Calculated properties

formula & space group & system & functional & result & observed \\
\hline
Ga3Co2U3 & Cmcm, No. 63 & - & DFT (r2SCAN) & formation energy per atom -0.15 eV/atom & - \\
PdLaSi3 & I4mm, No. 107 & - & DFT (PBE) & atomic volume 18.5 Å^3/atom & - \\
Pr3O3I2Cl & C2/m, No. 12 & - & DFT (PBE) & calculated density 4.87 g/cc; decomposition energy ΔEd (compound minus competing phases) 10 meV atom⁻¹ & - \\
Sr2Cs3Cl7 & I4/mmm, No. 139 & - & DFT (r2SCAN) & atomic volume 38.1 Å^3/atom & - \\
VTaLaSrO6 & Pc, No. 7 & - & DFT (r2SCAN) & atomic volume 12.8 Å^3/atom & - \\
LiYbF4 & I41/a & - & r²SCAN+rVV10 & incompressibility 95 GPa & - \\
Mn2MgSr2P2O2 & I4/mmm, No. 139 & double counting: following, kelvin: 600 & PBEsol+DMFT at 600 K, paramagnetic & PM-state E_gap (DMFT) 1.0 eV; maximum single-axis long-lived local moment of the paramagnetic phase from DMFT 4.5 μB; largest unscreened (instantaneous) local moment along one axis within DMFT 4.54 μB & - \\
NbWC & R3m & - & DFT (r2SCAN) & incompressibility 273 GPa & - \\
GeS2 & P42/nmc, No. 137 & - & HSEsol & formation energy per atom -0.36 eV/atom & GeS2 (P21/c): formation enthalpy -125 kJ/mol (at 298 K, by fluorine bomb calorimetry) \\
Ca2CN2F2 & P-3m1, No. 164 & - & DFT (r2SCAN) & atomic volume 14.1 Å^3/atom & - \\
MnLi2O2 & Immm, No. 71 & - & r²SCAN+rVV10 & calculated density 3.19 g/cc; energy of cohesion 4.37 eV/atom & - \\
SnHgRb2 & Cmcm, No. 63 & - & DFT (r2SCAN) & atomic volume 41.8 Å^3/atom & - \\
OsScB2 & Pnma, No. 62 & - & DFT (PBE) & formation energy per atom -0.68 eV/atom & - \\
Li6SbAs & P-6m2 & - & hybrid DFT (HSE06) & computed bandgap 0.90 eV & - \\
Eu2HF3 & P4/nmm, No. 129 & - & r²SCAN+U, with Eu²⁺ and U = 5 eV & band gap calculated using r²SCAN+U with explicit 4f electrons 1.53 eV & - \\
TlCu4S3 & P4/mmm & - & DFT (r2SCAN) & net magnetic moment μ 0.00 μB per atom & - \\
Heusler CrRu2Ge & - & no spin & DFT (r2SCAN) & atomic volume 13.0 Å^3/atom & - \\
AlB2-type VB2 & P6/mmm, No. 191 & - & DFT (PBE) & incompressibility 285 GPa & bulk modulus 322 GPa \\
ScGa5B6O18 & P-1, No. 2 & - & DFT (r2SCAN) & calculated density 4.69 g/cc; decomposition energy ΔEd (compound minus competing phases) 6 meV atom⁻¹; energy of cohesion 6.04 eV/atom & - \\
W4Li7N8 & R-3m, No. 166 & - & DFT (r2SCAN) & formation energy per atom -0.80 eV/atom & - \\
KLi3Eu2P3 & P-6m2 & - & DFT (r2SCAN) & maximum magnetic moment on an individual atom 6.60 μB; magnetization 0.00 T; Fermi-level spin polarization magnitude 0.0 %; energy gain of the FM state over the most stable alternative spin configuration -1 meV per magnetic atom & - \\
InCuAs2S6 & P31c, No. 159 & - & r²SCAN+rVV10 & atomic volume 22.2 Å^3/atom & - \\
Be2N & Fm-3m, No. 225 & - & DFT (PBE) & formation energy per atom 0.18 eV/atom & - \\
MoPO4 & Cmcm, No. 63 & - & r²SCAN+U & calculated density 4.46 g/cc; decomposition energy ΔEd (compound minus competing phases) -96 meV atom⁻¹ & - \\